DFT results

## Ag6STeI2 (C2), -2.25% uniaxial strain along [001], other dimensions held
PET-OMAD-S (machine-learned potential) results
strain energy: 2.572 meV atom⁻¹
uniaxial normal stress (compression negative): -1.507 GPa

## hafnium diselenide (HfSe₂) (I4̄2d)
PET-OMat-S (machine-learned potential) results
C44: 6.23 GPa
Poisson's ratio (Hill): 0.209
longitudinal sound velocity v_l (polycrystalline): 1.647 km/s
transverse sound velocity v_t of the polycrystalline aggregate: 0.998 km/s
Θ_D (elastic): 100.1 K

## barium iron niobate (Ba₂FeNbO₆) (P4/mmm), P4/mmm ordering, 67% unlike pairs
PBE+U results
largest local magnetic moment (spin contribution): 4.304 μB

## ordered PbSnS₁.₂Te₀.₈ (Cm), under biaxial strain of +1.2% in the (100) plane
DFT-PBE results
strain energy: 2.143 meV atom⁻¹
mean in-plane stress (negative in compression): 0.917 GPa

## 2H-lead iodide
HSE06@PBE results
theoretical band gap E_g: 2.79 eV
expt.: band gap = 2.32 eV (298 K, direct)

## Mn₂Co₄GeSb (R3̄m), under biaxial strain of -1% in the (0001) plane
DFT-PBE results
electronic density of states near the Fermi level (within about 0.2 eV): 0.258 states/eV per atom
spin polarisation near the Fermi level: 83.38 %
largest local magnetic moment (spin contribution): 3.449 μB

## ZnAl (Cm)
MACE-MPA-0 (machine-learned potential) results
mean atomic volume: 16.0 Å^3/atom

## InGaAl4N6 (Cm)
DFT-PBEsol results
remark: doubtful
directional harmonic mean hole mass ⟨1/m_h*⟩⁻¹: 0.702 m_0

## MgGeSi₂P₄ (I4̄)
RPBE results
remark: doubtful: it includes the strain energy of another functional's geometry
heat of formation: -0.14 eV/atom

## LaBN₂ (P1̄), under biaxial strain of +3% in the (010) plane
MACE-MPA-0 (machine-learned potential) results
mean atomic volume: 13.4 Å^3/atom
expt.: unstrained LaBN2 (P-1): volume = 12.64 Å³/atom (diffraction)

## MoSSe, sheet
DFT-PBEsol results
electron affinity (EA): 4.00 eV

## YGa₄BN₆ (P3m1)
DFT-PBEsol results
electron effective mass m*: 0.22 m_0

## Pb4SSeTe2 (C2/m)
rev-vdW-DF2 results
remark: doubtful
directional harmonic mean hole mass ⟨1/m_h*⟩⁻¹: 0.130 m_0

## NiIBr, atomically thin sheet, +4% in-plane biaxial strain
PBEsol+U results
remark: doubtful
ionization energy: 5.81 eV

## In5P3As2 (I-4m2)
DFT (LDA) results
remark: doubtful: it includes the strain energy of another functional's geometry
heat of formation: -0.18 eV/atom

## hafnium disulfide (HfS₂), atomically thin sheet, +1.5% in-plane uniaxial strain perpendicular to the shortest lattice vector
DFT-PBEsol results
avg. NN distance r_NN: 2.534 Å
out-of-plane distance between the outermost atoms: 2.880 Å
shortest Hf–X distance (X in the first shell): 2.534 Å
maximum first-shell bond length around hafnium: 2.546 Å
lateral strain ε_lat (in-plane): -0.259 %

## TiPtSi (Pnma), constrained to the TiCoSi lattice
DFT-PBE results
electronic density of states near the Fermi level (within about 0.4 eV): 0.359 states/eV per atom

## GeSnO₃ (Pm3̄m)
DFT-PBEsol results
remark: without LO-TO splitting
maximum zone-center phonon frequency (no LO-TO splitting): 758 cm^-1

## NiAs-type MnSe (P63/mmc), +2% biaxial strain in the (0001) plane
DFT-PBE results
out-of-plane strain normal to (0001): -1.433 %

## IrRhCo₂ (P3m1)
vdW-DF-cx results
average band velocity magnitude at E_F: 3.506 10⁵ m/s
spin polarisation near the Fermi level: 3.88 %
largest local magnetic moment (spin contribution): 1.639 μB

## Zr₅SiN₈ (R3̄m)
MACE-MPA-0+D3(BJ) (machine-learned potential) results
C44: 48.99 GPa
Poisson's ratio (Hill): 0.346
longitudinal sound velocity v_l (polycrystalline): 7.008 km/s
transverse sound velocity v_t of the polycrystalline aggregate: 3.397 km/s
Θ_D (elastic): 488.6 K

## zirconium silicate (ZrSiO₄) (F4̄3m)
DFT-PBEsol results
remark: doubtful: it includes the strain energy of another functional's geometry
heat of formation: -3.00 eV/atom
expt.: ZrSiO4 (I41/amd): formation enthalpy = -2024 kJ/mol (298 K, NIST-JANAF thermochemical tables)

## Mn3AgZn4 (Cmmm)
WC results
magnetization M: 1.11 μ_B/atom

## CaZnCl₄ (P2/m)
DFT (LDA) results
electron effective mass m*: 0.42 m_0